First-principles data

Pb4HfNbTi2O12 (Amm2)
functional: LDA+U
remark: doubtful
DOS near EF (about ±0.4 eV): 0.189 states/eV per atom

Au
functional: SevenNet-l3i5 (machine-learned potential)
cell volume per atom: 18.1 Å³ per atom
observed: volume = 16.88 Å³/atom (293 K, diffraction)

paraelectric SbSI (Pnma), neutral Sb vacancy, 24-atom cell
functional: r2SCAN+D3(BJ)
mean outward relaxation of the nearest neighbours around the defect: -0.367 Å
greatest distance moved by any host atom: 0.923 Å

3R-MoS2 (R3m), sheet, 3 layers
functional: DFT-LDA
theoretical direct band gap: 1.581 eV

SrEuTi2O6 (Fm-3m)
functional: SCAN
DOS near EF (about ±0.4 eV): 0.543 states/eV per atom
spin polarisation of the electronic states near the Fermi level: 68.96 %
maximum local spin moment: 6.521 Bohr magnetons

lautite (CuAsS), Li_Cu defect, on 1 of 8 sublattice sites
functional: GGA-PBE
DOS near EF (about ±0.4 eV): 0.092 states/eV per atom

(11-20)-oriented ordered HgSe0.5Te0.5 surface (R3m), 4.5-Å-thick slab
functional: HSEsol
conduction band minimum below the vacuum level: 3.76 eV

WSeS (P-1), Bi substituting for Se (site 1 of 2), 1 in 8
functional: r²SCAN
net magnetic moment of the simulation cell (spin only): 0.997 Bohr magnetons
maximum local spin moment: 0.218 Bohr magnetons